Formula  Symmetry  Method  Remark  Result  experiment
Ba2IrZnO6  Fm-3m  MACE-MPA-0 (machine-learned potential)  not the ground state  G<sub>VRH</sub> 42.84 GPa; modulus of elasticity (Hill average) 114.2 GPa; single-crystal elastic constant C11 145.8 GPa; single-crystal elastic constant C12 98.30 GPa; single-crystal elastic constant C44 63.53 GPa; polycrystalline Poisson's ratio ν (Hill average) 0.333  -
BaSr  Pm-3m  PET-OMAD-S (machine-learned potential)  -  G<sub>VRH</sub> 5.63 GPa; modulus of elasticity (Hill average) 14.27 GPa; single-crystal elastic constant C11 13.92 GPa; single-crystal elastic constant C12 8.36 GPa; single-crystal elastic constant C44 9.01 GPa; polycrystalline Poisson's ratio ν (Hill average) 0.267  -
Co<sub>4</sub>Pt  Immm  EAM (force field)  -  G<sub>VRH</sub> 54.36 GPa; modulus of elasticity (Hill average) 148.5 GPa; polycrystalline Poisson's ratio ν (Hill average) 0.366; longitudinal sound speed in the polycrystalline material 4.599 km/s; transverse wave speed c<sub>T</sub> in a polycrystalline solid 2.114 km/s; Debye temperature (elastic) 311.8 K  -
CoNi<sub>2</sub>Cu<sub>3</sub>Zn<sub>3</sub>Al<sub>3</sub>  Cmm2  SevenNet-0 (machine-learned potential)  -  G<sub>VRH</sub> 25.28 GPa; modulus of elasticity (Hill average) 70.86 GPa; Γ-point frequency of the computational cell's topmost phonon branch 314.3 cm-1; energy of mixing ΔE<sub>mix</sub> (reference states: NiCuZnAl and CoCuZnAl, both in space group P4mm) 3.558 meV atom⁻¹; polycrystalline Poisson's ratio ν (Hill average) 0.402; longitudinal sound speed in the polycrystalline material 4.675 km/s  -
PbZn3TeS3  Pm  MACE-MPA-0 (machine-learned potential)  -  G<sub>VRH</sub> 13.91 GPa; modulus of elasticity (Hill average) 37.54 GPa; Γ-point frequency of the computational cell's topmost phonon branch 275.0 cm-1; polycrystalline Poisson's ratio ν (Hill average) 0.349; longitudinal sound speed in the polycrystalline material 3.412 km/s; transverse wave speed c<sub>T</sub> in a polycrystalline solid 1.643 km/s  -
Ba<sub>2</sub>AlBiO<sub>6</sub>  Fm-3m  PBEsol  -  G<sub>VRH</sub> 91.12 GPa; modulus of elasticity (Hill average) 224.9 GPa; single-crystal elastic constant C11 237.9 GPa; single-crystal elastic constant C12 92.53 GPa; single-crystal elastic constant C44 106.0 GPa; polycrystalline Poisson's ratio ν (Hill average) 0.234  -
B20 iron monosilicide  -  r2SCAN  -  G<sub>VRH</sub> 167.3 GPa; modulus of elasticity (Hill average) 408.9 GPa; relative energy E<sub>rel</sub> vs. the CsCl-type polymorph -3.05 meV atom⁻¹; polycrystalline Poisson's ratio ν (Hill average) 0.222; longitudinal sound speed in the polycrystalline material 8.470 km/s  shear modulus 116.5 GPa (ultrasonic interferometry with synchrotron X-rays), Young's modulus 310 GPa
YIn2AlN4  Cmmm  SevenNet-0 (machine-learned potential)  -  G<sub>VRH</sub> 79.20 GPa; modulus of elasticity (Hill average) 208.4 GPa; polycrystalline Poisson's ratio ν (Hill average) 0.316; longitudinal sound speed in the polycrystalline material 6.592 km/s; transverse wave speed c<sub>T</sub> in a polycrystalline solid 3.420 km/s; Debye temperature (elastic) 493.6 K  -
RbGaBr6  P1  PBEsol  -  G<sub>VRH</sub> 2.36 GPa; modulus of elasticity (Hill average) 6.17 GPa; polycrystalline Poisson's ratio ν (Hill average) 0.309; longitudinal sound speed in the polycrystalline material 1.570 km/s; transverse wave speed c<sub>T</sub> in a polycrystalline solid 0.825 km/s  -
In<sub>2</sub>GaSb<sub>3</sub>  P3m1  PET-OMat-S (machine-learned potential)  -  G<sub>VRH</sub> 18.78 GPa; modulus of elasticity (Hill average) 48.29 GPa; single-crystal elastic constant C11 66.21 GPa; single-crystal elastic constant C12 25.62 GPa; single-crystal elastic constant C13 20.00 GPa; single-crystal elastic constant C33 74.40 GPa  -
F6 Na1 Rh1 Tl2  No. 225  PBEsol  -  G<sub>VRH</sub> 20.57 GPa; modulus of elasticity (Hill average) 54.34 GPa; single-crystal elastic constant C11 92.41 GPa; single-crystal elastic constant C12 29.55 GPa; single-crystal elastic constant C44 15.39 GPa  -
HfTaAg  P4/nmm  MACE-MPA-0 (machine-learned potential)  -  G<sub>VRH</sub> 42.72 GPa; modulus of elasticity (Hill average) 114.9 GPa; single-crystal elastic constant C11 155.0 GPa; single-crystal elastic constant C12 114.8 GPa; single-crystal elastic constant C13 106.3 GPa; single-crystal elastic constant C33 150.1 GPa  -
Au<sub>7</sub>Cu  Fm-3m  EAM (force field)  -  G<sub>VRH</sub> 32.49 GPa; modulus of elasticity (Hill average) 91.47 GPa; single-crystal elastic constant C11 188.5 GPa; single-crystal elastic constant C12 153.9 GPa; single-crystal elastic constant C44 49.48 GPa; polycrystalline Poisson's ratio ν (Hill average) 0.408  -
CdHg2ZnTe4  P-4m2  PBEsol  -  G<sub>VRH</sub> 15.51 GPa; modulus of elasticity (Hill average) 41.57 GPa; single-crystal elastic constant C11 67.72 GPa; single-crystal elastic constant C12 25.21 GPa; single-crystal elastic constant C13 37.04 GPa; single-crystal elastic constant C33 56.07 GPa  -
Mg<sub>5</sub>Ag<sub>3</sub>  Cmmm  PET-OMat-S (machine-learned potential)  -  G<sub>VRH</sub> 24.05 GPa; modulus of elasticity (Hill average) 62.57 GPa; polycrystalline Poisson's ratio ν (Hill average) 0.301; longitudinal sound speed in the polycrystalline material 4.202 km/s; transverse wave speed c<sub>T</sub> in a polycrystalline solid 2.242 km/s; Debye temperature (elastic) 277.9 K  -
Zr<sub>4</sub>SbC<sub>2</sub>As  P-6m2  PET-OMAD-S (machine-learned potential)  -  G<sub>VRH</sub> 83.40 GPa; modulus of elasticity (Hill average) 210.4 GPa; single-crystal elastic constant C11 225.1 GPa; single-crystal elastic constant C12 95.10 GPa; single-crystal elastic constant C13 107.1 GPa; single-crystal elastic constant C33 257.1 GPa  -